Relaxed structures from a DFT study of Mn on Al's site in MgAl2O4 (Fd-3m)

They can include metastable forms and reference structures, such as a clean host or a free molecule. Learned potentials proposed many of the starting structures, and made any amorphous part.

A periodic cell (Al23Mg12MnO48, charge +4), relaxed in r2SCAN with forces of up to 0.10 eV/Å left:
84
Lattice="-8.0847 -4.0424 4.0424 -4.0424 4.0424 8.0847 -4.0424 8.0847 -4.0424" pbc="T T T"
Al -4.057 6.109 -1.977
O -5.928 6.164 -1.924
O -10.009 3.935 -0.09
O -4.142 6.157 -0.112
O -5.936 7.962 -0.121
Al -2.024 2.025 0.018
Al -8.084 4.043 0.002
Al -6.062 6.063 0
O -3.925 1.912 0.106
O -6.187 4.164 0.121
O -7.982 5.97 0.114
Mg -7.048 0.998 1.005
Mg -11.108 5.098 1.017
Mg -7.032 9.128 0.959
O -3.915 0.111 1.902
O -10.269 1.849 1.855
O -2.127 1.918 1.916
O -7.993 4.151 1.926
O -6.195 5.963 1.923
Al -2.015 0.023 2.012
Al -4.041 2.02 2.021
Al -6.066 4.018 2.03
Al -8.065 6.015 1.979
O -8.202 -0.101 2.115
Al -10.065 -0.025 2.062
O -5.954 2.123 2.127
O -12.215 3.934 2.116
O -4.167 3.931 2.14
O -9.938 6.237 2.187
O -8.146 8.017 2.208
Mg -5.046 -0.999 3.008
Mg -9.1 2.986 3.025
Mg -5 7.043 2.992
O -8.197 -1.889 3.928
O -10.011 -0.101 3.924
O -4.158 2.13 3.935
O -5.959 3.918 3.934
Al -8.084 0 4.042
Al -6.058 2.017 4.024
Al -12.123 4.042 4.04
Al -4.043 4.042 4.045
O -8.155 6.25 3.966
O -9.914 8.017 3.976
Mn -8.078 8.088 4.04
O -10.198 4.152 4.131
O -12.012 5.97 4.143
Al -10.147 6.017 4.06
O -6.245 8.157 4.107
O -8.009 9.924 4.118
O -6.156 0.1 4.162
O -7.969 1.889 4.157
Mg -11.12 0.999 5.077
Mg -7.044 5.017 5.081
Mg -11.164 9.126 5.091
O -12.004 4.165 5.937
O -10.201 5.964 5.929
O -8.015 8.155 5.877
Al -6.103 0.025 6.023
O -7.965 0.1 5.97
O -6.16 1.887 5.965
O -3.933 4.166 5.961
Al -8.101 2.017 6.068
Al -10.095 4.019 6.059
Al -12.125 6.064 6.063
O -9.999 2.124 6.171
O -8.191 3.918 6.166
O -14.048 6.165 6.197
O -5.963 6.196 6.162
O -12.246 7.963 6.189
Mg -5.08 3.069 7.044
Mg -9.118 -0.999 7.079
Mg -9.131 7.045 7.123
O -8.19 2.13 7.968
O -9.985 3.93 7.958
O -12.236 6.157 7.983
Al -10.104 2.021 8.085
Al -8.081 4.042 8.082
Al -14.1 6.111 8.067
O -10.224 0.111 8.211
O -12.019 1.912 8.201
O -6.165 4.166 8.192
O -10.209 1.918 9.999
Al -10.113 0.023 10.11
Al -12.108 2.025 10.102

A periodic cell (Al23Mg12MnO48, charge +4, atomic moments summing to 3.8 μB), relaxed in r2SCAN:
84
Lattice="-8.0847 -4.0424 4.0424 -4.0424 4.0424 8.0847 -4.0424 8.0847 -4.0424" pbc="T T T"
Al -4.04 6.076 -2.006
Al -6.061 8.086 -2.018
O -5.945 6.173 -1.914
O -9.992 3.927 -0.108
O -4.151 6.171 -0.109
O -5.947 7.973 -0.111
Al -2.014 2.021 0.002
Al -8.078 4.043 -0.006
Al -6.061 6.064 0
O -3.928 1.908 0.11
O -6.176 4.154 0.11
O -7.971 5.956 0.108
Mg -7.069 1.009 1.011
Mg -11.107 5.064 1.019
Mg -7.058 9.11 1.004
O -3.924 0.116 1.905
O -10.222 1.896 1.902
O -2.126 1.913 1.916
O -7.972 4.161 1.908
O -6.178 5.954 1.913
Al -10.091 -0.004 2.033
Al -4.04 2.021 2.021
Al -6.062 4.041 2.017
Al -8.084 6.051 2.006
O -8.197 -0.12 2.128
O -5.954 2.13 2.126
O -12.236 3.924 2.134
O -4.157 3.927 2.137
O -9.986 6.188 2.139
O -8.19 7.975 2.137
Mg -5.052 -1.007 3.029
Mg -9.1 3.02 3.023
Mg -5.044 7.059 3.018
O -8.185 -1.902 3.941
O -9.995 -0.12 3.927
O -4.153 2.135 3.931
O -5.951 3.923 3.927
O -8.19 6.179 3.934
O -9.988 7.974 3.936
Al -8.082 0 4.042
Al -6.066 2.022 4.04
Al -12.13 4.041 4.048
Al -4.043 4.041 4.044
Al -10.119 6.049 4.041
Mn -8.083 8.084 4.041
O -7.98 1.903 4.144
O -6.178 8.195 4.149
O -6.17 0.12 4.158
O -10.215 4.158 4.15
O -12.017 5.955 4.154
O -7.975 9.989 4.15
Mg -11.113 1.007 5.055
Mg -7.061 5.046 5.063
Mg -11.121 9.11 5.067
O -12.014 4.153 5.948
O -10.212 5.954 5.946
O -7.975 8.195 5.946
O -7.969 0.12 5.956
O -6.167 1.906 5.958
O -3.926 4.161 5.954
Al -6.074 0.004 6.052
Al -8.084 2.021 6.058
Al -10.106 4.042 6.059
Al -12.125 6.064 6.063
Al -14.144 8.086 6.068
O -9.998 2.129 6.17
O -8.197 3.924 6.173
O -14.038 6.173 6.181
O -5.956 6.178 6.169
O -12.236 7.974 6.178
Mg -9.096 -1.008 7.073
Mg -5.061 3.038 7.064
Mg -9.108 7.059 7.08
O -8.194 2.136 7.971
O -9.988 3.927 7.965
O -12.233 6.173 7.972
Al -10.104 2.021 8.084
Al -8.08 4.044 8.083
Al -14.131 6.078 8.085
O -10.22 0.115 8.204
O -12.014 1.907 8.198
O -6.172 4.162 8.199
O -10.209 1.914 9.999
Al -12.123 2.021 10.111

A periodic cell (Al23Mg12MnO48, charge +2), relaxed in r2SCAN with forces of up to 0.10 eV/Å left:
84
Lattice="-8.0847 -4.0424 4.0424 -4.0424 4.0424 8.0847 -4.0424 8.0847 -4.0424" pbc="T T T"
Al -4.063 6.1 -1.995
O -5.943 6.171 -1.923
O -10.013 3.937 -0.101
O -4.15 6.165 -0.117
O -5.949 7.973 -0.12
Al -2.028 2.025 0.005
Al -8.091 4.048 -0.005
Al -6.069 6.069 -0.005
O -3.932 1.919 0.102
O -6.189 4.165 0.109
O -7.988 5.972 0.107
Mg -7.059 1.007 1.005
Mg -11.119 5.091 1.009
Mg -7.055 9.125 0.972
O -3.93 0.113 1.901
O -10.259 1.876 1.868
O -2.135 1.917 1.907
O -7.995 4.159 1.917
O -6.195 5.966 1.913
Al -10.08 -0.015 2.048
Al -2.031 0.017 2.008
Al -4.048 2.026 2.016
Al -6.066 4.035 2.023
Al -8.076 6.039 1.986
O -8.207 -0.096 2.113
O -5.961 2.135 2.124
O -12.229 3.936 2.115
O -4.166 3.939 2.131
O -9.967 6.22 2.162
O -8.172 8.001 2.175
Mg -5.059 -0.998 3.006
Mg -9.106 3.004 3.021
Mg -5.024 7.054 3
O -8.203 -1.891 3.925
O -10.014 -0.096 3.92
O -4.164 2.134 3.929
O -5.965 3.934 3.929
O -8.179 6.226 3.948
Al -8.091 0.005 4.036
Al -6.069 2.027 4.026
Al -12.133 4.048 4.037
Al -4.049 4.047 4.038
O -9.951 8.002 3.957
Mn -8.09 8.093 4.038
O -7.979 1.902 4.149
O -10.21 4.159 4.133
O -12.021 5.972 4.14
Al -10.142 6.038 4.051
O -6.229 8.176 4.12
O -8.003 9.95 4.125
O -6.168 0.106 4.152
Mg -11.122 1.007 5.069
Mg -7.056 5.034 5.072
Mg -11.156 9.125 5.073
O -12.018 4.165 5.939
O -10.215 5.966 5.933
O -8.007 8.176 5.9
Al -6.103 0.022 6.024
O -7.975 0.105 5.96
O -6.174 1.898 5.954
O -3.94 4.16 5.955
Al -8.101 2.026 6.059
Al -10.104 4.035 6.062
Al -12.133 6.069 6.058
O -10.003 2.135 6.167
O -8.198 3.934 6.162
O -14.051 6.171 6.185
O -5.965 6.195 6.162
O -12.248 7.973 6.178
Mg -5.084 3.06 7.044
Mg -9.122 -0.998 7.069
Mg -9.127 7.055 7.103
O -8.199 2.134 7.964
O -9.997 3.939 7.962
O -12.245 6.165 7.978
Al -10.112 2.026 8.08
Al -8.089 4.047 8.078
Al -14.122 6.101 8.065
O -10.226 0.113 8.198
O -12.025 1.918 8.195
O -6.173 4.16 8.187
O -10.221 1.917 9.992
Al -10.12 0.017 10.097
Al -12.123 2.025 10.099

A periodic cell (Al23Mg12MnO48, charge +2, atomic moments summing to 3.8 μB), relaxed in r2SCAN with forces of up to 0.12 eV/Å left:
84
Lattice="-8.0847 -4.0424 4.0424 -4.0424 4.0424 8.0847 -4.0424 8.0847 -4.0424" pbc="T T T"
Al -4.041 6.083 -2
Al -6.055 8.087 -2.017
O -5.941 6.174 -1.914
O -9.998 3.932 -0.103
O -4.146 6.167 -0.107
O -5.947 7.973 -0.11
Al -2.019 2.02 0.002
Al -8.08 4.042 -0.003
Al -6.062 6.064 0
O -3.93 1.91 0.104
O -6.176 4.154 0.109
O -7.976 5.96 0.107
Mg -7.064 1.009 1.007
Mg -11.107 5.068 1.018
Mg -7.052 9.109 1.002
O -3.923 0.117 1.906
O -10.225 1.893 1.9
O -2.127 1.912 1.913
O -7.98 4.153 1.915
O -6.182 5.953 1.913
Al -10.091 -0.004 2.034
Al -4.04 2.021 2.021
Al -6.068 4.04 2.016
Al -8.082 6.045 2
O -8.195 -0.114 2.126
O -5.954 2.13 2.129
O -12.228 3.931 2.127
O -4.158 3.926 2.136
O -9.983 6.192 2.142
O -8.186 7.98 2.144
Mg -5.047 -1.008 3.024
Mg -9.101 3.017 3.024
Mg -5.042 7.06 3.012
O -8.188 -1.902 3.936
O -9.999 -0.114 3.93
O -4.15 2.132 3.938
O -5.955 3.926 3.932
O -8.191 6.187 3.934
O -9.981 7.98 3.938
Al -8.083 0 4.042
Al -6.062 2.023 4.04
Al -12.127 4.042 4.045
Al -4.043 4.042 4.045
Al -10.125 6.045 4.043
Mn -8.083 8.085 4.042
O -7.977 1.902 4.148
O -10.21 4.153 4.145
O -12.018 5.96 4.148
O -6.184 8.189 4.146
O -7.975 9.983 4.15
O -6.166 0.114 4.155
Mg -11.118 1.009 5.061
Mg -7.063 5.047 5.062
Mg -11.123 9.109 5.073
O -12.015 4.154 5.949
O -10.211 5.953 5.943
O -7.979 8.189 5.94
O -7.97 0.114 5.959
O -6.167 1.904 5.958
O -3.93 4.159 5.957
Al -6.075 0.004 6.05
Al -8.085 2.023 6.063
Al -10.108 4.04 6.057
Al -12.125 6.064 6.063
Al -14.142 8.087 6.069
O -9.996 2.13 6.171
O -8.193 3.926 6.17
O -14.039 6.174 6.183
O -5.956 6.181 6.169
O -12.234 7.973 6.178
Mg -9.101 -1.009 7.077
Mg -5.06 3.038 7.065
Mg -9.113 7.06 7.083
O -8.187 2.132 7.974
O -9.989 3.926 7.967
O -12.232 6.167 7.978
Al -10.104 2.021 8.085
Al -8.08 4.042 8.082
Al -14.125 6.083 8.083
O -10.219 0.117 8.202
O -12.021 1.911 8.195
O -6.168 4.159 8.195
O -10.211 1.912 9.998
Al -12.123 2.02 10.106

A periodic cell (Al23Mg12MnO48, atomic moments summing to 3.9 μB), relaxed in r2SCAN with forces of up to 0.19 eV/Å left:
84
Lattice="-8.0847 -4.0424 4.0424 -4.0424 4.0424 8.0847 -4.0424 8.0847 -4.0424" pbc="T T T"
Al -4.023 6.06 -1.97
Al -6.057 8.079 -2.019
O -5.938 6.168 -1.907
O -9.991 3.93 -0.116
O -4.152 6.204 -0.07
O -5.951 7.976 -0.115
Al -2.013 2.016 0.008
Al -8.075 4.037 -0.012
Al -6.062 6.063 0
O -3.924 1.899 0.119
O -6.171 4.15 0.114
O -7.972 5.924 0.069
Mg -7.074 1.005 1.018
Mg -11.123 5.035 1.003
Mg -7.068 9.109 0.983
O -3.927 0.105 1.915
O -10.192 1.929 1.918
O -2.125 1.906 1.917
O -7.978 4.157 1.901
O -6.185 5.961 1.907
O -8.239 7.931 1.935
Al -4.04 2.021 2.021
Al -6.067 4.049 2.018
Al -8.1 6.066 1.969
O -8.2 -0.11 2.133
Al -10.106 0.01 2.069
O -5.955 2.138 2.125
O -12.23 3.928 2.142
O -4.154 3.937 2.127
O -10.016 6.156 2.124
Mg -5.052 -1.008 3.035
Mg -9.084 3.049 3.039
Mg -5.053 7.069 3.024
O -8.189 -1.922 3.93
O -4.157 2.143 3.923
O -5.958 3.941 3.928
O -8.204 6.153 3.901
O -10.017 7.968 3.903
O -9.966 -0.115 3.97
Al -8.083 0 4.042
Al -6.067 2.026 4.034
Al -4.044 4.047 4.037
Al -10.121 6.052 4.027
Mn -8.083 8.085 4.042
O -6.201 0.115 4.115
Al -12.132 4.049 4.054
O -7.976 1.921 4.155
O -10.217 4.155 4.158
O -12.024 5.956 4.154
O -6.148 8.201 4.182
O -7.961 10.016 4.183
Mg -11.115 1.009 5.05
Mg -7.07 5.058 5.058
Mg -11.112 9.1 5.061
O -6.167 1.908 5.945
O -10.206 5.963 5.944
Al -6.059 -0.01 6.016
O -7.965 0.11 5.951
O -12.014 4.162 5.966
O -3.933 4.151 5.951
Al -8.08 2.02 6.062
Al -10.102 4.046 6.067
Al -12.125 6.064 6.063
O -7.925 8.238 6.149
O -9.993 2.133 6.176
O -8.19 3.935 6.176
O -14.044 6.164 6.183
O -5.956 6.176 6.181
O -12.236 7.965 6.161
Mg -9.091 -1.005 7.067
Mg -5.053 3.027 7.068
Mg -9.096 7.06 7.101
O -8.188 2.129 7.975
O -9.991 3.934 7.977
O -12.226 6.172 7.973
Al -10.104 2.021 8.084
Al -8.078 4.038 8.09
Al -14.129 6.075 8.1
O -10.216 0.108 8.192
O -12.019 1.914 8.195
O -6.164 4.144 8.198
O -10.215 1.909 9.993
Al -10.106 -0.003 10.102
Al -12.128 2.023 10.108

A periodic cell (Al23Mg12MnO48, charge -2, atomic moments summing to 4.1 μB), relaxed in r2SCAN with forces of up to 0.11 eV/Å left:
84
Lattice="-8.0847 -4.0424 4.0424 -4.0424 4.0424 8.0847 -4.0424 8.0847 -4.0424" pbc="T T T"
Al -3.99 6.109 -1.98
Al -6.068 8.084 -2.004
O -5.943 6.187 -1.909
O -9.922 3.977 -0.144
O -4.176 6.213 -0.055
O -5.996 7.976 -0.09
Al -2.015 2.019 -0.001
Al -8.036 4.042 -0.047
Al -6.061 6.064 0
O -3.931 1.908 0.109
O -6.127 4.151 0.09
O -7.947 5.914 0.055
Mg -7.099 1.014 1.009
Mg -11.16 4.949 0.965
Mg -7.098 9.093 1.057
O -7.939 4.108 1.839
O -3.94 0.109 1.914
O -2.136 1.914 1.917
O -6.18 5.94 1.908
O -8.282 7.862 1.912
Al -10.081 0.055 2.044
O -10.134 1.985 1.991
Al -4.04 2.021 2.021
Al -6.055 4.044 2.004
Al -8.133 6.019 1.981
Al -10.127 8.03 1.998
O -5.945 2.128 2.125
O -4.14 3.933 2.128
O -10.074 6.1 2.051
O -8.159 -0.122 2.166
O -12.269 3.977 2.203
Mg -5.049 -1.015 3.059
Mg -9.048 3.136 3.077
Mg -5.097 7.077 3.057
O -8.308 5.889 3.817
O -10.212 7.863 3.843
O -8.195 -1.939 3.93
O -4.15 2.134 3.933
O -5.948 3.936 3.93
O -9.959 -0.121 3.966
Al -8.083 0 4.042
Al -6.066 2.023 4.043
Al -4.04 4.042 4.042
Al -10.144 6.019 3.992
Mn -8.083 8.086 4.041
O -6.207 0.121 4.118
Al -12.172 4.042 4.089
O -7.971 1.939 4.154
O -10.286 4.108 4.186
O -12.07 5.914 4.178
O -5.954 8.307 4.241
O -7.857 10.282 4.269
Mg -11.116 1.014 5.025
Mg -7.085 5.089 5.04
Mg -11.069 9.093 5.027
O -8.007 0.121 5.918
O -6.178 1.905 5.947
O -10.217 5.94 5.945
O -3.928 4.148 5.95
O -12.035 4.152 5.998
Al -8.081 2.023 6.058
Al -10.121 4.044 6.07
Al -12.125 6.064 6.064
O -12.215 7.976 6.129
Al -14.129 8.083 6.057
O -9.999 2.128 6.18
O -8.195 3.936 6.177
O -14.033 6.187 6.182
O -5.945 6.18 6.18
O -7.884 8.307 6.172
Mg -9.067 7.077 7.028
Mg -9.066 -1.015 7.075
Mg -5.037 2.995 7.087
O -12.18 6.213 7.949
O -8.192 2.134 7.975
O -9.996 3.933 7.985
Al -10.104 2.021 8.085
Al -8.083 4.042 8.085
Al -14.106 6.108 8.135
O -10.211 0.109 8.184
O -12.016 1.909 8.194
O -6.175 4.148 8.197
O -10.208 1.914 9.989
Al -12.126 2.019 10.11

A periodic cell (Al23Mg12MnO48, charge -1, atomic moments summing to 4.8 μB), relaxed in r2SCAN with forces of up to 0.14 eV/Å left:
84
Lattice="-8.0847 -4.0424 4.0424 -4.0424 4.0424 8.0847 -4.0424 8.0847 -4.0424" pbc="T T T"
Al -4.008 6.089 -1.994
Al -6.063 8.082 -2.014
O -5.943 6.175 -1.915
O -9.952 3.957 -0.128
O -4.165 6.202 -0.073
O -5.976 7.971 -0.104
Al -2.019 2.023 -0.001
Al -8.057 4.042 -0.026
Al -6.062 6.064 0
O -3.932 1.907 0.113
O -6.147 4.156 0.104
O -7.957 5.925 0.072
Mg -7.091 1.012 1.011
Mg -11.143 4.992 0.982
Mg -7.081 9.097 1.017
O -3.935 0.107 1.915
O -2.133 1.912 1.916
O -7.955 4.128 1.869
O -6.18 5.952 1.915
O -8.259 7.907 1.949
Al -10.083 0.037 2.042
O -10.166 1.961 1.959
Al -4.04 2.021 2.021
Al -6.06 4.045 2.013
Al -8.115 6.038 1.994
O -5.948 2.13 2.126
O -4.145 3.935 2.127
O -10.042 6.124 2.083
O -8.168 -0.116 2.159
O -12.253 3.957 2.173
Mg -5.058 7.073 3.04
Mg -5.051 -1.012 3.051
Mg -9.065 3.092 3.06
O -8.197 -1.932 3.928
O -4.149 2.136 3.929
O -5.945 3.932 3.931
O -8.26 5.979 3.865
O -10.176 7.907 3.866
O -9.966 -0.116 3.957
Al -8.083 0 4.042
Al -6.062 2.02 4.043
Al -4.036 4.042 4.038
Al -10.131 6.038 4.01
Mn -8.083 8.085 4.042
O -6.199 0.116 4.128
Al -12.151 4.042 4.068
O -7.968 1.933 4.157
O -10.256 4.128 4.17
O -12.052 5.925 4.168
O -5.989 8.263 4.218
O -7.905 10.19 4.22
Mg -11.114 1.012 5.034
Mg -11.107 9.097 5.044
Mg -7.074 5.051 5.051
O -7.997 0.116 5.926
O -3.929 4.153 5.947
O -10.21 5.952 5.945
Al -6.082 -0.037 6.043
O -6.17 1.905 5.955
O -12.021 4.156 5.978
Al -8.082 2.02 6.063
Al -10.112 4.045 6.065
Al -12.125 6.064 6.063
O -12.229 7.971 6.149
Al -14.138 8.082 6.062
O -7.907 8.263 6.136
O -9.998 2.13 6.177
O -8.194 3.932 6.18
O -14.04 6.175 6.182
O -5.953 6.18 6.171
Mg -9.074 -1.012 7.074
Mg -5.048 3.033 7.076
Mg -9.085 7.073 7.067
O -8.196 2.136 7.976
O -9.998 3.935 7.98
O -12.198 6.202 7.959
Al -10.104 2.021 8.085
Al -8.087 4.042 8.089
Al -14.119 6.089 8.117
O -10.21 0.107 8.19
O -12.012 1.907 8.193
O -6.178 4.153 8.196
O -10.209 1.912 9.992
Al -12.126 2.023 10.106

A periodic cell (Al23Mg12MnO48, charge +1, atomic moments summing to 2.9 μB), relaxed in r2SCAN:
84
Lattice="-8.0847 -4.0424 4.0424 -4.0424 4.0424 8.0847 -4.0424 8.0847 -4.0424" pbc="T T T"
Al -4.046 6.093 -2.002
O -5.945 6.175 -1.919
O -10.006 3.939 -0.109
O -4.153 6.171 -0.112
O -5.956 7.977 -0.116
Al -2.028 2.026 -0.002
Al -8.088 4.047 -0.008
Al -6.069 6.068 -0.005
O -3.936 1.917 0.103
O -6.182 4.16 0.105
O -7.984 5.965 0.103
Mg -7.066 1.012 1.007
Mg -11.123 5.073 1.005
Mg -7.061 9.119 0.988
O -3.935 0.113 1.904
O -10.231 1.904 1.896
O -2.138 1.915 1.906
O -7.987 4.156 1.91
O -6.194 5.961 1.908
Al -10.086 0.004 2.042
Al -2.03 0.01 2.013
Al -4.048 2.026 2.016
Al -6.066 4.042 2.018
Al -8.093 6.044 1.992
O -8.2 -0.1 2.119
O -5.959 2.137 2.127
O -12.237 3.939 2.122
O -4.161 3.938 2.128
O -9.993 6.191 2.136
O -8.196 7.984 2.13
Mg -5.06 -1.003 3.013
Mg -9.101 3.022 3.027
Mg -5.042 7.06 3.009
O -8.202 -1.899 3.926
O -10.008 -0.1 3.928
O -4.161 2.135 3.929
O -5.963 3.936 3.928
O -8.197 6.185 3.931
O -9.998 7.984 3.931
Al -8.091 0.005 4.037
Al -6.07 2.027 4.033
Al -12.136 4.047 4.04
Al -4.049 4.047 4.037
Al -10.136 6.043 4.035
Mn -8.092 8.092 4.036
O -6.173 0.109 4.146
O -7.98 1.908 4.148
O -10.218 4.156 4.141
O -12.026 5.965 4.143
O -6.185 8.195 4.142
O -7.984 9.997 4.144
Mg -11.121 1.012 5.062
Mg -7.062 5.043 5.066
Mg -11.139 9.119 5.066
O -12.023 4.16 5.945
O -10.219 5.961 5.934
O -7.985 8.195 5.943
Al -6.096 0.007 6.032
O -7.982 0.109 5.955
O -6.176 1.904 5.951
O -3.939 4.158 5.951
Al -8.094 2.026 6.058
Al -10.109 4.042 6.062
Al -12.133 6.068 6.059
O -10.001 2.136 6.169
O -8.199 3.936 6.165
O -14.047 6.175 6.183
O -5.963 6.192 6.165
O -12.243 7.977 6.172
Mg -9.115 -1.004 7.068
Mg -5.076 3.051 7.052
Mg -9.119 7.06 7.086
O -8.199 2.135 7.967
O -10 3.938 7.966
O -12.24 6.172 7.974
Al -10.112 2.026 8.079
Al -8.091 4.047 8.079
Al -14.129 6.094 8.082
O -10.224 0.113 8.193
O -12.025 1.917 8.192
O -6.176 4.158 8.188
O -10.222 1.916 9.99
Al -10.115 0.01 10.097
Al -12.129 2.026 10.1

A periodic cell (Al51Mg26MnO104, atomic moments summing to 3.9 μB), relaxed in r2SCAN:
182
Lattice="12.1271 4.0424 0 4.0424 0 12.1271 0 -12.1271 4.0424" pbc="T T T"
Mg 9.09 1.013 1.016
O 1.912 -2.125 1.914
O 9.987 -2.129 1.92
O 4.15 0.104 1.896
O 12.234 0.124 1.921
Al 2.02 -4.037 2.022
Al 8.079 -2.017 2.026
Al 6.059 0.004 2.019
Al 12.126 2.027 2.028
O 3.934 -4.145 2.13
O 6.17 -1.907 2.135
O 7.97 -0.105 2.137
O 10.211 2.133 2.136
Mg 7.075 -5.05 3.035
Mg 3.036 -1.008 3.029
Mg 11.11 -1.002 3.03
O 6.184 -8.203 3.923
O 12.005 -5.955 3.929
O 3.929 -5.945 3.922
O 2.131 -4.15 3.93
O 10.204 -4.154 3.93
O 7.97 -1.907 3.937
O 6.167 -0.104 3.934
O 12.012 2.134 3.938
Al 8.085 -8.091 4.041
Al 2.014 -6.063 4.028
Al 10.098 -6.066 4.041
Al 4.041 -4.042 4.041
Al 12.111 -4.038 4.026
Al 6.061 -2.019 4.046
Al 8.079 0.004 4.047
Al 10.101 2.023 4.046
O 4.158 -10.251 4.109
O 1.876 -7.973 4.108
O 12.227 -2.123 4.145
O 9.993 -7.978 4.155
O 8.187 -6.178 4.156
O 5.953 -3.933 4.157
O 4.152 -2.131 4.154
O 1.908 0.104 4.15
O 9.99 0.114 4.154
O 8.187 1.916 4.159
Mg 0.995 -11.133 5.035
Mg 5.06 -7.07 5.022
Mg 9.091 -3.031 5.053
Mg 5.058 1.017 5.062
Mg 13.138 1.011 5.05
O 5.945 -10.213 5.942
O 1.914 -6.183 5.939
O 12.23 -3.936 5.936
Al 4.026 -10.112 6.005
O 3.882 -8.245 5.975
Al 2.015 -8.102 6.003
O 8.188 -7.978 5.956
O 9.99 -6.176 5.953
O 4.151 -3.935 5.956
O 5.953 -2.132 5.956
O 8.192 0.112 5.957
O 9.995 1.912 5.957
Al 10.1 -8.085 6.067
Al 8.079 -6.068 6.066
Al 6.061 -4.045 6.067
Al 4.043 -2.021 6.064
Al 12.13 -2.025 6.055
Al 2.024 0.002 6.06
Al 10.106 0 6.064
O 2.109 -10.019 6.158
O 12.01 -8.194 6.178
O 6.162 -5.964 6.188
O 7.972 -4.157 6.171
O 2.132 -1.911 6.171
O 10.217 -1.912 6.17
O 3.934 -0.108 6.172
O 12.02 -0.112 6.17
Mg 7.069 -9.103 7.071
Mg 3.027 -5.059 7.065
Mg 11.117 -5.055 7.065
Mg 7.074 -1.011 7.077
O 3.921 -10.03 7.938
O 2.095 -8.208 7.936
O 10.21 -8.194 7.98
O 7.981 -5.952 7.977
O 6.178 -4.146 7.978
O 3.933 -1.911 7.974
O 12.025 -1.915 7.968
O 10.221 -0.114 7.973
Al 2.003 -10.125 8.06
Mn 4.042 -8.084 8.085
Al 12.121 -8.087 8.089
Al 6.082 -6.045 8.11
Al 8.092 -4.041 8.081
Al 10.111 -2.023 8.08
Al 4.044 -0.001 8.086
Al 12.133 -0.003 8.08
Al 14.151 2.019 8.082
O 5.99 -7.962 8.234
O 12.231 -6.176 8.192
O 4.164 -6.139 8.232
O 10.002 -3.934 8.19
O 8.2 -2.135 8.189
O 5.954 0.108 8.197
O 14.046 0.104 8.194
O 12.243 1.907 8.19
Mg 9.094 -7.073 9.105
Mg 5.05 -3.034 9.099
Mg 13.143 -3.024 9.099
Mg 9.101 1.002 9.098
O 12.241 -7.971 9.999
O 5.976 -6.151 10.012
O 14.049 -6.164 9.982
O 8.202 -3.933 9.991
O 10.001 -2.133 9.991
O 4.151 0.103 9.998
O 12.242 0.105 9.99
O 14.042 1.908 9.992
Al 8.082 -10.102 10.115
Al 12.132 -6.06 10.103
Al 10.112 -4.042 10.102
Al 8.086 -2.026 10.1
Al 6.064 -0.006 10.106
Al 14.153 -0.003 10.108
Al 12.133 2.017 10.101
O 6.17 -9.986 10.23
O 7.982 -8.191 10.234
Al 6.069 -8.068 10.167
O 4.202 -7.925 10.195
Al 4.058 -6.058 10.165
O 10.222 -5.952 10.216
O 3.935 -4.146 10.231
O 12.024 -4.149 10.212
O 6.173 -1.917 10.214
O 14.267 -1.914 10.228
O 7.978 -0.124 10.207
O 10.226 2.128 10.207
Mg 3.024 -9.1 11.148
Mg 11.121 -9.097 11.117
Mg 7.089 -5.037 11.134
Mg 11.122 -1.013 11.111
Mg 15.154 3.03 11.117
O 7.985 -10.004 12.025
O 14.259 -8.194 12.012
O 12.024 -5.949 12.013
O 10.22 -4.149 12.014
O 7.979 -1.919 12.011
O 6.176 -0.118 12.012
O 14.25 -0.1 12.021
O 12.021 2.126 12.013
Al 6.07 -10.106 12.141
O 6.208 -8.197 12.062
Al 8.1 -8.089 12.143
Al 10.113 -6.061 12.128
O 3.927 -5.918 12.06
Al 4.037 -4.027 12.142
Al 12.127 -4.036 12.128
Al 6.064 -2.021 12.127
Al 14.146 -2.012 12.14
Al 8.091 -0.015 12.113
Al 10.109 2.012 12.114
O 4.155 -10.224 12.248
O 10.007 -7.973 12.239
O 8.206 -6.172 12.241
O 5.952 -3.924 12.242
O 14.028 -3.925 12.246
O 4.15 -2.123 12.243
O 12.234 -2.126 12.242
O 10.005 0.1 12.233
Mg 5.048 -7.077 13.139
Mg 13.136 -7.077 13.134
Mg 9.1 -3.03 13.138
O 5.952 -10.223 14.047
O 8.211 -7.972 14.048
O 10.006 -6.17 14.04
O 12.227 -3.928 14.04
Al 10.118 -8.084 14.148
Al 8.09 -6.059 14.146
Al 14.137 -4.043 14.149
Al 4.037 -10.11 14.151
O 3.916 -8.197 14.249
O 12.027 -8.199 14.256
O 14.248 -5.957 14.257
O 6.175 -5.946 14.25
Mg 7.079 -9.093 15.158
